r²SCAN+U run on Cs3FeO3 (P21/c) finished: cell volume per atom = 24 Å³ per atom
DFT (r2SCAN) run on K2Zn(NH2)4 (P21/c) finished: cell volume per atom = 11 Å³ per atom
r²SCAN+rVV10 run on K2Bi2US6 (C2/m) finished: cell volume per atom = 29 Å³ per atom
r²SCAN+rVV10 run on Tl2Cu3FeTe4 (C222) finished: cell volume per atom = 25 Å³ per atom
r²SCAN+rVV10 run on C14H18BrClN2 (P-1) finished: cell volume per atom = 10 Å³ per atom
DFT (r2SCAN) run on Na4CeNp3N8 (R-3m) finished: cell volume per atom = 15 Å³ per atom
r²SCAN+rVV10 run on Cs2CaMgBi2 (P-4m2) finished: cell volume per atom = 41 Å³ per atom
DFT (r2SCAN) run on Ag3Sb (Pmmn) finished: cell volume per atom = 19 Å³ per atom [expt.: volume 19.03 Å³/atom (diffraction)]